Calculated properties

Compound	Space group	Case	Method	Remark	Result	experimental value
ZrGa2	P6/mmm	+4.5% shear strain between [0001] and [11-20]	LDA	without LO-TO splitting	maximum zone-center phonon frequency (no LO-TO splitting) 311 cm⁻¹	-
Ga2AlPSb2	I-4m2	on the lattice of Ga2AlAsSb2	r²SCAN	-	density of states N(E) averaged over approximately E$_{F}$ ± 0.2 eV 0.364 states/eV per atom	-
GaAl$_{3}$Fe$_{2}$	No. 5	-1% biaxial strain in the (001) plane	HLE17	-	calculated band-gap energy 0.0 eV	-
Al$_{2}$Mg$_{2}$S$_{3}$Te$_{2}$	No. 164	-	MACE-MPA-0+D3(BJ) (machine-learned potential)	without LO-TO splitting	maximum zone-center phonon frequency (no LO-TO splitting) 546 cm⁻¹	-
Zr$_{2}$Ta	No. 191	-	SevenNet-0 (machine-learned potential)	-	elastic stiffness c44 7.29 GPa; isotropic Poisson ratio (VRH) 0.434; longitudinal sound velocity v$_{l}$ (polycrystalline) 3.714 km/s; polycrystalline transverse sound velocity 1.267 km/s; elastic-constant Debye temperature T$_{D}$ 155.5 K	-
AlScCu$_{2}$Cl$_{8}$	No. 5	-	HLE16	-	mean clamped-ion dielectric constant 2.672; long-wavelength refractive index n$_{∞}$ averaged over polarisation directions 1.635	-
orpiment (As2S3)	P21/c	-	rVV10	-	average volume per atom 24 Å³/atom	volume = 23.38 Å³/atom (diffraction)
Sn$_{2}$SiC	No. 8	-	GAM	-	density of states N(E) averaged over approximately E$_{F}$ ± 0.4 eV 0.107 states/eV per atom	-
Ni$_{3}$Ge	No. 194	-1.2% uniaxial strain along [1-100]	PET-OMat-S (machine-learned potential)	-	average volume per atom 11 Å³/atom	-
Ga$_{6}$Sr$_{4}$O$_{12}$Te	No. 217	-	MGGAC	-	calculated band-gap energy 3.0 eV	-
TaCo2	Cmmm	-	r²SCAN	without LO-TO splitting	maximum zone-center phonon frequency (no LO-TO splitting) 288 cm⁻¹	-
NaScF$_{4}$	No. 123	-	WC	-	average volume per atom 12 Å³/atom	NaScF4 (P31): volume = 12.50 Å³/atom (293 K, diffraction)
RuPt	I41/amd	-	GGA-PBEsol	-	average volume per atom 14 Å³/atom	-
AuPtSr$_{4}$	No. 2	-	GGA-PBEsol	-	density of states N(E) averaged over approximately E$_{F}$ ± 0.4 eV 0.646 states/eV per atom; highest zone-center phonon frequency of the computed cell 126.8 cm⁻¹	-
VWO5	Amm2	on the lattice of RuWO5	HSE06	-	magnetization M 0.1 μB per atom	-
SnPdZr	No. 194	-	GGA-PBEsol	-	density of states N(E) averaged over approximately E$_{F}$ ± 0.2 eV 0.669 states/eV per atom; E − E(F$\bar{4}$3m) 95.75 meV per atom	-